Ta2O5 (Cmmm, no. 65), (010) surface plane, d_slab = 13.1 Å
functional: revPBE
calculated smallest direct gap: 1.892 eV
observed: bulk Ta2O5 (Amm2): band gap 4.0 eV (powder, diffuse reflectance)

half-Heusler LuPtBi (F-43m, no. 216), (110) surface plane, d_slab = 4.6 Å
functional: LDA
work function: 3.87 eV

LiI (Fm-3m, no. 225), (110) surface plane, d_slab = 6.3 Å
functional: LAK
remark: doubtful: it includes the strain energy of another functional's geometry
surface energy: 0.25 J/m2

MoVSeTe3 (P3m1, no. 156), neutral vanadium monovacancy, 24-atom host supercell
functional: rev-vdW-DF2
density of states within about 0.4 eV of the Fermi level: 0.390 states/eV per atom
largest spin moment on one atom: 0.000 μB

Al2SbAs (P-4m2, no. 115), neutral aluminum monovacancy, 32-atom host supercell
functional: r2SCAN+D3(BJ)-ATM
calculated widest gap near the Fermi level: 0.629 eV
calculated gap between filled and empty levels: 0.000 eV

CdZn4S4Se (R3m, no. 160)
functional: PET-MAD-S 1.6 (machine-learned potential)
volume: 21.3 Å³/atom

PdCoO2 delafossite
functional: GGA-PBEsol
density of states within about 0.2 eV of the Fermi level: 0.170 states/eV per atom

Ta3Nb5N8 (P3m1, no. 156)
functional: SCAN
density of states within about 0.4 eV of the Fermi level: 0.085 states/eV per atom

Ge5Si3C2 (Cm, no. 8)
functional: GFN1-xTB (tight binding)
bulk modulus: 90 GPa

Ge5SiN8 (I-4, no. 82), neutral germanium monovacancy (site 2 of 2), 28-atom host supercell
functional: r²SCAN
net spin moment of the cell: 4 μB
largest spin moment on one atom: 0.296 μB

L11 PtCu, (11-20) surface plane, d_slab = 5.5 Å
functional: GGA-PBEsol
remark: doubtful
density of states within about 0.2 eV of the Fermi level: 0.726 states/eV per atom

Zn3Ag (Imm2, no. 44)
functional: GGA-PBEsol
mean distance from Ag to its 12 nearest neighbours: 2.746 Å